First-principles data

[DFT-PBEsol] hcp Ru (P63/mmc), -1% biaxial strain in the (0001) plane: V/N = 13 Å3/atom; vs experimental value: unstrained Ru (P63/mmc): volume = 13.55 Å³/atom (diffraction)
[DFT-PBEsol] Ge6SiC5 (Cm): calculated energy gap = 0.0 eV
[DFT-PBEsol] oP10-iron tetraboride, +3% isotropic strain within the (010) plane: calculated energy gap = 0.0 eV; vs experimental value: unstrained FeB4 (Pnnm): band gap = 0 eV (a metal, no gap)
[DFT-PBE] magnesium metagermanate (R32) (remark: doubtful): hole conductivity effective mass (directional harmonic mean) = 2.506 m₀
[DFT (LDA)] PbNi2O3 (Cmmm): D(E) averaged from about 0.2 eV below to about 0.2 eV above EF = 0.817 states/eV per atom, largest atomic spin magnetic moment = 0.000 μB
[PET-OMat-S (machine-learned potential)] CsCl-type ruthenium monosilicide, -1% isotropic strain within the (001) plane: lowest zone-centre optic mode frequency (negative when imaginary) = 242.3 cm-1
[PBE+U] Ca7MnPt2O12 (R32): V/N = 13 Å3/atom
[DFT-r2SCAN] Mo3Si5C8 (P3m1), +1.5% biaxial strain in the (0001) plane: D(E) averaged from about 0.4 eV below to about 0.4 eV above EF = 0.390 states/eV per atom, strain energy = 7.152 meV atom⁻¹, average in-plane stress (σxx + σyy)/2 (tensile > 0) = 6.864 GPa
[DFT-PBEsol] Co2PtNi (Cmmm), -1.5% [001] uniaxial strain: distance from nickel to the furthest atom in its first coordination sphere = 2.554 angstrom, mean strain normal to the load axis = 0.382 %
[PET-OMat-S (machine-learned potential)] trigonal iron phosphate, -1% isotropic strain within the (11-20) plane (remark: not the ground state): V/N = 15 Å3/atom; vs experimental value: unstrained FePO4 (P3121): volume = 13.94 Å³/atom (diffraction)
[DFT-PBEsol] WMoSe4, free-standing 2D crystal, -2.4% in-plane biaxial strain: ionization energy = 5.2 eV
[PET-OMAD-S (machine-learned potential)] MoSiAs (P4/nmm) (remark: without LO-TO splitting): highest phonon wavenumber at q = 0 (without LO–TO splitting) = 445 cm-1
[AM05] VSeTe, free-standing 2D crystal, +1% in-plane biaxial strain: ionization energy = 5.2 eV
[DFT-r2SCAN] Cd2ZnTe3 (Imm2): calculated energy gap = 1.4 eV
[MACE-MPA-0 (machine-learned potential)] BaLa2HfO6 (P21/c) (remark: without LO-TO splitting): highest phonon wavenumber at q = 0 (without LO–TO splitting) = 630 cm-1
[GFN1-xTB (tight binding)] NbMo3S4Se4 (P3m1), +4.5% (0001) biaxial strain, out-of-plane dimension fixed (remark: doubtful: it relaxed to a cell whose proportions differ from the given one's by over 8%): D(E) averaged from about 0.4 eV below to about 0.4 eV above EF = 0.327 states/eV per atom, strain energy = 34.49 meV atom⁻¹, average in-plane stress (σxx + σyy)/2 (tensile > 0) = 6.118 GPa
[GFN1-xTB (tight binding)] niobium diselenide (P63/mmc), under an applied pressure of 3 GPa: V/N = 17 Å3/atom; vs experimental value: NbSe2 (P63/mmc) at ambient pressure: volume = 21.44 Å³/atom (diffraction)
[DFT-PBE] L12 Ni3Mn (Pm-3m): theoretical density = 8.461 g/cc, avg. NN distance rNN = 2.521 angstrom, lattice parameter a = 3.566 angstrom, average Mn-site bond length (12 nearest neighbors) = 2.521 angstrom; vs experimental value: a = 3.59 Å (295 K)
[PBE+D3(BJ)] HfPtS4 (P2/m): lattice parameter a = 5.622 angstrom, lattice parameter b = 3.596 angstrom, unit-cell parameter c = 5.883 angstrom, theoretical density = 7.012 g/cc, avg. NN distance rNN = 2.446 angstrom, β angle of the conventional unit cell = 92.22 degrees
[DFT-PBE] face-centered cubic palladium: compression modulus = 169 GPa; vs experimental value: bulk modulus = 180 GPa (fcc)
[DFT-PBEsol] SnZnTe2, free-standing 2D crystal, +3% in-plane biaxial strain: avg. NN distance rNN = 2.719 angstrom, vertical distance between the top and bottom atoms = 4.866 angstrom, minimum distance from Sn to its nearest neighbors = 2.737 angstrom, distance from tin to the furthest atom in its first coordination sphere = 2.947 angstrom
[DFT-PBE] RuNi (R-3m), +1.5% biaxial strain in the (0001) plane: V/N = 13 Å3/atom
[SevenNet-l3i5 (machine-learned potential)] MgLa2TiO6 (P4/mmm) (remark: without LO-TO splitting): highest phonon wavenumber at q = 0 (without LO–TO splitting) = 699 cm-1; vs experimental value: MgLa2TiO6 (P21/c): highest zone-centre phonon = 722.2 cm⁻¹ (powder, Raman)
[DFT-PBE] dinickel germanide (P63/mmc), at the lattice parameters of Ni2In: avg. NN distance rNN = 2.540 angstrom, average Ge-site bond length (11 nearest neighbors) = 2.697 angstrom